DFT results

1. Ni2YLaGe4 (Amm2), under biaxial strain of +1.5% in the (001) plane: r2SCAN cell volume per atom 18.7 Å3/atom
2. TaK3Se4 (I-42m): LDA cell volume per atom 38.0 Å3/atom
3. C14H8Se2 (P2_1/c), 3 GPa: r2SCAN+D3(BJ) cell volume per atom 9.8 Å3/atom [expt.: C14H8Se2 (P21/c) at ambient pressure: volume 12.07 Å³/atom (298 K, diffraction)]
4. Sc4BSb2 (I4/mmm): optB88-vdW cell volume per atom 22.0 Å3/atom